{"formula": "InAl3N4", "sg": "Cm, no. 8", "xc": "DFT-r2SCAN", "mean In-site bond distance (CN = 4) [Å]": 2.112}
{"formula": "In4TeSe2S", "sg": "P3m1, no. 156", "xc": "PBEsol+D3(BJ)", "calculated E_gap [eV]": 0.3}
{"formula": "Tl3VSe4", "sg": "I-43m", "xc": "revPBE", "hole effective mass m_h* harmonically averaged over directions [mₑ]": 1.135}
{"formula": "Ga4TeSe3", "sg": "P3m1, no. 156", "case": "[1-100], [0001] shear strain component = +1.5%", "xc": "PBE+D3(BJ)", "calculated lowest direct bandgap [eV]": 0.447}
{"formula": "HgMg3S2Te2", "sg": "P3m1, no. 156", "xc": "DFT-PBEsol", "mass per unit volume [g/cm^3]": 4.399, "average nearest-neighbor distance [Å]": 2.565, "a [Å]": 4.304, "unit-cell edge length c [Å]": 13.95, "mean Mg-site bond distance (CN = 4) [Å]": 2.621}
{"formula": "CuAu-ordered Ga2SbAs", "sg": "P-4m2", "xc": "B3LYP", "calculated lowest direct bandgap [eV]": 0.904, "experiment": "GaAs0.5Sb0.5 (alloy, F-43m): band gap 0.81 eV"}
{"formula": "CuAu-ordered InGaP2", "sg": "P-4m2, no. 115", "xc": "DFT-PBEsol", "calculated E_gap [eV]": 0.9, "experiment": "Ga0.5In0.5P (alloy, F-43m): band gap 1.9 eV (298 K, direct, random alloy (disordered Ga/In))"}
{"formula": "Cd3SSeTe", "sg": "P3m1, no. 156", "xc": "PET-OMat-S (machine-learned potential)", "arithmetic mean of the Voigt and Reuss shear moduli [GPa]": 14.51, "isotropic Young's modulus in the Voigt–Reuss–Hill (VRH) scheme [GPa]": 39.08, "elastic stiffness c11 [GPa]": 65.59, "elastic stiffness c12 [GPa]": 31.27, "elastic stiffness c13 [GPa]": 28.57, "elastic stiffness c33 [GPa]": 73.65}
{"formula": "PtCu3", "sg": "Pm-3m, no. 221", "case": "lattice fixed to that of PtNi3", "xc": "DFT-PBE", "remark": "without LO-TO splitting", "top zone-centre optical mode [cm⁻¹]": 257}
{"formula": "Ga4Al3As7", "sg": "Cm, no. 8", "case": "Cm-ordered, unlike-pair fraction 43%", "xc": "HSE06@PBE", "calculated lowest direct bandgap [eV]": 1.811}
{"formula": "Lu3InS4", "sg": "Pm-3m, no. 221", "xc": "SevenNet-0 (machine-learned potential)", "mean atomic volume [Å³ per atom]": 20}
{"formula": "GeSnO4", "sg": "Cmmm", "case": "-1.5% uniaxial strain along [010]", "xc": "DFT (LDA)", "softest optical mode frequency at q = 0 (negative if unstable) [cm⁻¹]": 116.8}
{"formula": "CdZnS2", "sg": "R3m, no. 160", "xc": "DFT-PBEsol", "softest optical mode frequency at q = 0 (negative if unstable) [cm⁻¹]": 55.26}
{"formula": "BaBiO2Cl", "sg": "Cmcm, no. 63", "case": "lattice fixed to that of PbBiO2Cl", "xc": "DFT-PBE", "calculated lowest direct bandgap [eV]": 3.529, "experiment": "unstrained BaBiO2Cl (Cmcm): band gap 3.71 eV (powder, UV-vis diffuse reflectance)"}
{"formula": "L12 ScGa3", "xc": "r2SCAN+rVV10", "mean atomic volume [Å³ per atom]": 17, "experiment": "volume 17.17 Å³/atom (diffraction)"}
{"formula": "pyrochlore Lu2Hf2O7", "xc": "PW91", "remark": "doubtful", "hole effective mass m_h* harmonically averaged over directions [mₑ]": 0.762}
{"formula": "SrBi2O4", "case": "2D form", "xc": "DFT-PBE", "CBM depth below vacuum [eV]": 1.9}
{"formula": "InAl3PAs3", "sg": "Pm, no. 6", "case": "uniaxial strain ε = -2.4% along [001]", "xc": "GW (G0W0 from PBE)", "calculated E_gap [eV]": 1.8}
{"formula": "TaW3", "sg": "R-3m, no. 166", "xc": "PET-OMAD-S (machine-learned potential)", "mean atomic volume [Å³ per atom]": 17}
{"formula": "InScTe3", "sg": "Cc, no. 9", "xc": "DFT-PBE", "mean atomic volume [Å³ per atom]": 37}
{"formula": "Cd3ZnO4", "sg": "P-43m, no. 215", "xc": "PBE+D3(BJ)", "mean atomic volume [Å³ per atom]": 15}
{"formula": "TaMoSe2Te2", "sg": "P-6m2, no. 187", "xc": "PBE+D3(BJ)", "mean atomic volume [Å³ per atom]": 22}
{"formula": "W6Mo", "sg": "Fmmm, no. 69", "case": "uniaxial strain ε = +1.5% along [010]", "xc": "r2SCAN+rVV10", "DOS near E_F (about ±0.2 eV) [states/eV per atom]": 0.419, "strain energy per atom [meV per atom]": 4.721, "uniaxial normal stress (compression negative) [GPa]": 6.447}
{"formula": "Ge2Si3", "sg": "C2/m, no. 12", "xc": "GW (G0W0 from PBE)", "calculated E_gap [eV]": 0.9}
{"formula": "trigonal Te", "sg": "P3221", "case": "+1.2% uniaxial strain along [0001]", "xc": "DFT-r2SCAN", "softest optical mode frequency at q = 0 (negative if unstable) [cm⁻¹]": 81.61}
{"formula": "MoO3", "case": "2D form, biaxial in-plane strain ε = +3%", "xc": "DFT-PBEsol", "ionization potential [eV]": 8.7}
{"formula": "CsSr2AsCl2", "sg": "P-6m2, no. 187", "xc": "DFT-r2SCAN", "enthalpy of formation [eV/atom]": -1.9}
{"formula": "Pt6CoNiSi8", "sg": "Cm, no. 8", "case": "(001) biaxial strain, ε = +1%", "xc": "DFT-PBEsol", "DOS near E_F (about ±0.4 eV) [states/eV per atom]": 0.265, "strain energy per atom [meV per atom]": 2.681, "mean in-plane stress σ_∥ (positive = tensile) [GPa]": 3.018}
{"formula": "ThIrAl", "sg": "P-62m", "xc": "DFT-r2SCAN", "mass per unit volume [g/cm^3]": 12.10, "average nearest-neighbor distance [Å]": 2.806, "a [Å]": 7.181, "unit-cell edge length c [Å]": 4.162, "mean Al-site bond distance (CN = 12) [Å]": 3.047, "experiment": "a = 7.176 Å (Fe2P type, along a)"}
{"formula": "FeIrP", "sg": "Amm2", "case": "-2% biaxial strain in the (001) plane", "xc": "DFT-PBE", "a [Å]": 3.593, "unit cell dimension b [Å]": 10.31, "unit-cell edge length c [Å]": 6.147, "mass per unit volume [g/cm^3]": 12.21, "average nearest-neighbor distance [Å]": 2.250, "d_min(Ir–first shell) [Å]": 2.257}
{"formula": "MoSe2", "case": "2D form, biaxial in-plane strain ε = -3%", "xc": "DFT-PBEsol", "ionization potential [eV]": 5.2}
{"formula": "Sc4InYN6", "sg": "Cm, no. 8", "xc": "TPSS", "remark": "doubtful: it includes the strain energy of another functional's geometry", "enthalpy of formation [eV/atom]": -1.6}